First-principles data

compound	space group	system	functional	remark	result	measured
K₃Cl₂Br	I4/mmm, no. 139	-	PBE0@PBE	-	computed E_g (direct) 6.774 eV	-
alpha-cristobalite silica	-	-	DFT-PBE	-	lowest q = 0 optical phonon frequency ν_opt (minus sign if imaginary) 34.68 cm-1; average high-frequency dielectric constant 2.236	electronic permittivity 2.2 (along c)
LiPt3B	P6/mmm	-	PW91	-	formation energy -0.50 eV/atom	-
IrNi₃	R3̄m, no. 166	-	DFT-PBEsol	doubtful: it includes the strain energy of another functional's geometry	formation energy 0.10 eV/atom	-
PdCoOSe	R3m, no. 160	-1.5% uniaxial strain along [0001]	WC	-	density of states within about 0.2 eV of the Fermi energy 0.587 states/eV per atom; average Fermi velocity 2.217 10⁵ m/s	-
GaBNAs	P-6m2	-	HSE06@PBE	-	computed E_g (direct) 1.076 eV	-
YScInN₃	I4mm, no. 107	-	DFT-PBEsol	doubtful	electron effective mass m* 0.28 m0	-
Al₆P₂As₃Sb	Cm, no. 8	+0.8% uniaxial strain along [001]	PBE+D3(BJ)	-	electron effective mass m* 0.17 m0	-
VW₃	Cmmm, no. 65	+0.8% biaxial strain in the (010) plane	DFT-PBEsol	-	volume 15.2 Å³/atom	-
delta′-niobium nitride	-	-	LAK	-	density of states within about 0.2 eV of the Fermi energy 0.164 states/eV per atom; average Fermi velocity 4.259 10⁵ m/s	-
NbWMo₅	Fmm2, no. 42	-	PET-OMAD-S (machine-learned potential)	-	bulk modulus B_0 247 GPa	-
MgZn₂S₂Se	P3m1, no. 156	-	PET-OMAD-S (machine-learned potential)	-	volume 21.3 Å³/atom	-
B2 PdMn	Pm3̄m, no. 221	+1.5% biaxial strain in the (110) plane	DFT-PBE	-	density of states within about 0.4 eV of the Fermi energy 0.583 states/eV per atom; maximum local spin moment 3.824 Bohr magnetons	unstrained PdMn (CuAuI type, P4/mmm): ordered moment 4.4 μB (for Mn, 298 K, neutron diffraction)
Cs2RbMn2F9	P63/mmc	-	PBE+U	-	magnetic moment per atom 0.57 Bohr magnetons per atom	-
InAl₃N₃As	P3m1, no. 156	+3% biaxial strain in the (0001) plane	PBE+D3(BJ)	-	density of states within about 0.2 eV of the Fermi energy 0.113 states/eV per atom	-
CdB₄Ge	Pmmm, no. 47	-	DFT (LDA)	doubtful: it includes the strain energy of another functional's geometry	formation energy 0.59 eV/atom	-
Fe₂GaO₄	Imma, no. 74	-	DFT (r2SCAN)	-	maximum local spin moment 3.870 Bohr magnetons	-
α-boron	-	+3% uniaxial strain along [1-100]	DFT-PBEsol	-	lowest q = 0 optical phonon frequency ν_opt (minus sign if imaginary) 486.3 cm-1; average high-frequency dielectric constant 9.525; zero-frequency electronic refractive index (directional average) 3.086	unstrained B (beta-rhombohedral, R-3m): electronic permittivity 8.4 (polycrystal, short-wavelength side of the 21 um absorption band); unstrained B (phase not stated): refractive index 3.4
chalcopyrite copper gallium diselenide	-	-	DFT-PBEsol	-	volume 21.5 Å³/atom	volume 21.76 Å³/atom (293 K, diffraction)
BeS₂	Cccm, no. 66	+1.5% biaxial strain in the (001) plane	PBE+D3	-	computed E_g (direct) 1.053 eV	-
Cs4TiGeCl12	R-3m	at 8 GPa	DFT-PBE	-	computed E_g (direct) 2.077 eV	-
SrLaC12	P4/mmm	-	rev-vdW-DF2	-	volume 14.4 Å³/atom	-
FeCo2Mn	P4mm	-	SevenNet-0 (machine-learned potential)	-	bulk modulus B_0 385 GPa	-
lithium metaborate (LiBO₂)	P2₁/c, no. 14	-	DFT (r2SCAN)	doubtful	hole eff. mass (directional harmonic avg.) 2.191 m0	-
L11 NiCu	R3̄m, no. 166	-2.4% uniaxial strain along [1-100]	WC	-	average Fermi velocity 3.702 10⁵ m/s	-
WMoO6	-	sheet, +2% biaxial strain in its plane	DFT-PBE	-	strain-induced change in total energy 11.97 meV/atom; mean in-plane stress (σ_xx + σ_yy)/2 (negative in compression) 5.580 N/m	-
Lu₄GaNbO₁₀	Cc, no. 9	-	SevenNet-0+D3(BJ) (machine-learned potential)	-	G_H 39.49 GPa; Hill Young's modulus E_H 103.2 GPa; Poisson's ratio ν_H in the Hill approximation 0.307; polycrystalline longitudinal sound velocity 4.335 km/s; shear sound speed (polycrystalline) 2.289 km/s; θ_D^el 315.5 K	-
ordered InAs₀.₇₅Sb₀.₂₅	Pc, no. 7	-	DFT-PBEsol	-	volume 29.8 Å³/atom	-
CdSnSbBi	R3m, no. 160	-	DFT-PBE	-	formation energy 0.01 eV/atom	-
PtIrGe₂	Pmc2₁, no. 26	-1.6% biaxial strain in the (001) plane	DFT-PBEsol	-	maximum first-shell bond length around iridium 2.982 Å; (001) out-of-plane strain 1.376 %	-
Y₃Cr₃Co₅Sn₄	P6₃mc, no. 186	-	DFT-PBE	-	a 9.020 Å; unit-cell edge length c 7.564 Å	-
NbIr	Pmma, no. 51	-	DFT-PBEsol	doubtful	average Fermi velocity 4.165 10⁵ m/s	-